Calculated properties

Q: What does PBEsol give for Ti$_{8}$Al$_{4}$CN$_{3}$ (P-3m1, no. 164) (-1% uniaxial strain along [1-100])?
A: The average volume per atom is 13 Å3/atom.

Task: estimate the PBEsol+DMFT result for NiGe (P2$_{1}$3, no. 198).
Answer: largest lasting magnetic moment of any d shell in the paramagnetic regime 0.037 μ_B, largest instantaneous d-electron local moment 0.974 μ_B and mass enhancement m*/m 1.188

Task: estimate the PET-MAD-S 1.6 (machine-learned potential) result for V$_{2}$SiAs$_{2}$S$_{2}$ (P-6m2, no. 187) (remark: without LO-TO splitting).
Answer: highest Γ-point phonon frequency 641 cm^-1

Task: estimate the LDA result for PoCl$_{2}$ (Fm-3m, no. 225).
Answer: average volume per atom 28 Å3/atom
As measured, PoCl2 (Pmmm) has a volume of 23.77 Å³/atom (diffraction).

Q: What does SOGGA11 give for Y$_{2}$S$_{2}$Se (C2, no. 5)?
A: The enthalpy of formation is -2.1 eV atom⁻¹.

Q: What does PBEsol+DMFT give for Fe$_{2}$Co$_{2}$Al$_{3}$Si (P4/mmm, no. 123) (+2% uniaxial strain along [001])?
A: The largest lasting magnetic moment of any d shell in the paramagnetic regime is 0.459 μ_B, the largest instantaneous d-electron local moment is 1.673 μ_B and the mass enhancement m*/m is 1.556.

Task: estimate the PBEsol result for Cr$_{4}$FeAl$_{5}$ (P4/mmm, no. 123) (on the lattice of Ti4FeAl5).
Answer: mean density of states in a window of roughly ±0.2 eV centred on E$_{F}$ 1.221 states/eV per atom, degree of spin polarisation around E$_{F}$ 2.05 % and maximum site-projected spin moment 2.660 μ_B

Q: What does rev-vdW-DF2 give for CoNi$_{5}$Si$_{3}$ (I-4m2, no. 119) (remark: doubtful: it includes the strain energy of another functional's geometry)?
A: The enthalpy of formation is -0.4 eV atom⁻¹.

Task: estimate the PBEsol result for ZnY$_{2}$Pd$_{3}$ (P4/mmm, no. 123) (+2% biaxial strain in the (001) plane) (remark: doubtful: the k-mesh, or the interpolation on it, may be too coarse).
Answer: mean density of states in a window of roughly ±0.2 eV centred on E$_{F}$ 0.501 states/eV per atom, elastic strain energy 7.154 meV/atom and average of the two in-plane principal stresses (tension taken as positive) 3.056 GPa

Task: estimate the r2SCAN result for Sr2GeTe4 (P21/m) (on the lattice of Ba2GeTe4).
Answer: average nearest-neighbor distance 2.827 angstrom and ⟨d⟩ from the Sr site to its 6 NNs 3.525 angstrom

Task: estimate the TASK result for YTaN2O (P4mm).
Answer: theoretical band gap 2.1 eV
Experimentally, YTaN2O (alloy, Pnma) has a band gap of 2.1 eV (diffuse reflectance).

Q: What does PBEsol give for CaTiO$_{3}$ (P4/mbm, no. 127)?
A: The average volume per atom is 11 Å3/atom.
In the lab, CaTiO3 (Pnma) shows a volume of 11.18 Å³/atom (298 K, diffraction).